tetragonal CaLiIn5 [P4/mmm]; r2SCAN; electronic density of states near the Fermi level (within about 0.2 eV): 0.447 states/eV per atom
NbTi2Ru3 [P4/mmm]; HSE06; computed bandgap: 0.00 eV
trigonal Hg3Cd3S5Se [P3m1]; PET-OMAD-S (machine-learned potential); formation enthalpy: -0.41 eV atom⁻¹
tetragonal Li3PSe4 [I-42m]; r2SCAN (remark: without LO-TO splitting); top zone-centre optical mode: 433 cm^-1
In4NAs3 [P3m1], at 4.5 GPa; TM; volume: 23.2 Å³/atom
LiC2S2 [C2/m]; PBEsol; formation enthalpy: -0.07 eV atom⁻¹
HfMnAu4 [P4/mmm], at 4 GPa; rSCAN; computed bandgap: 0.00 eV
hexagonal Sc2AsTe [P6_3/mmc], (0001) plane strained biaxially by -1%; LDA; volume: 21.2 Å³/atom
rhombohedral ScAl2CNO [R-3m], +1.5% [11-20] uniaxial strain; PBEsol; lowest optical phonon frequency at Γ (imaginary shown as negative): 110.9 cm^-1
rhombohedral RbOsF6 [R-3m]; LDA; computed bandgap: 0.83 eV
rhombohedral LaCuZn2 [R3m]; MACE-MPA-0 (machine-learned potential); formation enthalpy: -0.26 eV atom⁻¹
trigonal SrP2O6 [P-31m]; HSE06 (remark: doubtful); orientationally averaged effective hole mass (harmonic average): 6.135 m_e
YClBr2 [C2/m]; HSE06+BSE; binding energy of the first direct exciton: 1.397 eV; lowest bright exciton energy: 4.078 eV; refractive index at 589 nm including excitonic effects: 1.925
tetragonal BaSrCa2Bi2O [I4mm]; MACE-MPA-0 (machine-learned potential); elastic stiffness c44: 22.19 GPa; Poisson's ratio (Voigt–Reuss–Hill average): 0.222; longitudinal wave velocity of the polycrystalline aggregate: 3.604 km s⁻¹; shear sound speed (polycrystalline): 2.154 km s⁻¹; elastic Debye temperature θ_D: 226.8 K
tetragonal FeIr2Rh [I-4m2], P = 4 GPa; HSE06; volume: 13.5 Å³/atom
cubic LiZrPdAl [F-43m]; WC; formation enthalpy: -0.65 eV atom⁻¹
cubic RuPdAs [F-43m]; HSE06; volume: 15.5 Å³/atom
ScSbO4 [P21/c]; PBEsol (remark: without LO-TO splitting); top zone-centre optical mode: 755 cm^-1
zinc-blende BN, shear strain of +1.5% between the [110] and [001] directions; non-SCC DFTB (tight binding) (remark: without LO-TO splitting); top zone-centre optical mode: 907 cm^-1 [lab value: unstrained BN (zinc blende (cubic), F-43m): highest zone-centre phonon = 1056 cm⁻¹ (Raman scattering)]
tetragonal LuNbS4 [I4_1/a]; r2SCAN; crystal density: 4.957 g/cm^3; mean distance to the closest neighbouring atom: 2.380 Å; a: 6.227 Å; c: 13.69 Å; average distance between Lu and its 8 nearest neighbours: 2.815 Å
PbGe2Si3N8 [R-3m]; vdW-DF3-opt1; formation enthalpy: -0.38 eV atom⁻¹
trigonal CaAu2Te2 [P-3m1]; r²SCAN+D4 (remark: doubtful: it includes the strain energy of another functional's geometry); formation enthalpy: -0.68 eV atom⁻¹
tetragonal Sr2BaGa [P4mm]; SevenNet-0 (machine-learned potential); elastic stiffness c44: 7.65 GPa; Poisson's ratio (Voigt–Reuss–Hill average): 0.317; longitudinal wave velocity of the polycrystalline aggregate: 2.786 km s⁻¹; shear sound speed (polycrystalline): 1.442 km s⁻¹; elastic Debye temperature θ_D: 136.6 K
La2SbTe [R-3m]; r2SCAN; formation enthalpy: -1.73 eV atom⁻¹